In experiments on Cd (P63/mmc), the work function is 4.22 eV (polycrystal or average over low-index faces). According to GGA-PBE, the (0001) facet of hcp Cd (10.6 Å slab) (remark: doubtful: the k-mesh, or the interpolation on it, may be too coarse) has a work function of 3.81 eV.

At the r²SCAN level, the (10-10) surface of RuCu2Al6 (P-3m1) (10.6 Å film) shows a work function of 4.45 eV.

According to GGA-PBEsol, the (100) facet of CePd₂Ga₂ (P4/nmm) (4.2 Å slab) has a work function of 4.06 eV.

According to GGA-PBEsol, the (110) facet of TaNbC₂ (P4/mmm) (4.4 Å slab) has a work function of 3.44 eV.

In the lab, SiC (4H, P63mc) shows a work function of 4.5 eV. At the GGA-PBE level, the (101̄0) facet of SiC (P6₃/mmc) (7.4 Å slab) shows a work function of 6.00 eV.

According to LDA, the (101̄0) facet of Ti₃CN₂ (P3̄m1) (5.2 Å slab) has a work function of 4.05 eV.

At the r²SCAN level, the (100) surface of LuNi2B2C (I4/mmm) (7.0 Å film) shows a work function of 4.29 eV.

According to GGA-PBEsol, the (001) facet of Hf₂ZrC₃ (Immm) (4.9 Å slab) has a work function of 3.72 eV.

At the GGA-PBE level, the (010) facet of Ta₂NbN₃ (Amm2) (5.9 Å slab) shows a work function of 4.28 eV.

According to GGA-PBE, the (010) facet of CrFeTe₂ (Imm2) (11.4 Å slab) has a work function of 4.53 eV.

According to rev-vdW-DF2, the (010) surface of Hf2W2N5 (C2/m) (4.3 Å film) has a work function of 3.20 eV.

According to GGA-PBEsol, the (110) facet of ZrTi₃N₄ (P4/mmm) (6.5 Å slab) has a work function of 2.73 eV.

According to r²SCAN, the (100) surface of MnFeCo (I4mm) (4.2 Å film) has a work function of 3.68 eV.

According to GGA-PBEsol, the (111) facet of L12 MnPt₃ (11.3 Å slab) has a work function of 5.30 eV.

At the GGA-PBE level, the (100) facet of WRuO₄ (Cmmm) (3.4 Å slab) shows a work function of 5.95 eV.

Experimentally, PtSn4 (orthorhombic PtSn4, Ccce) has a work function of 4.7 eV (film, (010) face, photoemission secondary electron cut-off). According to GGA-PBE, the (001) facet of PtSn₄ (Ccce) (9.6 Å slab) has a work function of 4.16 eV.

At the GGA-PBEsol level, the (110) facet of B2 TiZn (Pm3̄m) (10.9 Å slab) shows a work function of 4.32 eV.

At the PBE+D3(BJ) level, a free-standing 2D crystal of ZrTiSe₄ (P2/m) (3 layers thick) shows a work function of 5.35 eV.

According to GGA-PBEsol, the (0001) facet of ilmenite-type NiTiO₃ (13.6 Å slab) (remark: not the ground state) has a work function of 6.72 eV.

According to GGA-PBEsol, the (001) facet of Mg₄Sb₂O (I4/mmm) (21.6 Å slab) has a work function of 4.28 eV.

When NbN (phase not stated) is measured, the work function is 3.92 eV. According to GGA-PBEsol, the (10-10) surface of delta′-NbN (P63/mmc) (5.1 Å film) has a work function of 3.60 eV.

When Zr (P63/mmc) is measured, the work function is 4.2 eV. At the LDA level, the (0001) facet of hexagonal close-packed Zr (15.4 Å slab) shows a work function of 4.61 eV.

At the AM05 level, the (11-20) surface of LiVO2 (R-3m) (5.5 Å film) shows a work function of 3.14 eV.

According to LDA, a free-standing 2D crystal of InGaNSb (Cm) (2 layers thick) (remark: doubtful) has a work function of 4.63 eV.